First-principles data

MACE-MPA-0 (machine-learned potential) gives O<sub>3</sub>SeSr (P2<sub>1</sub>/m) a volume of 16.2 Å³/atom. Experimentally, it has a volume of 15.29 Å³/atom (295 K, diffraction).
PBEsol gives GaMg<sub>4</sub>Pb (P4/mmm) a volume of 24.4 Å³/atom.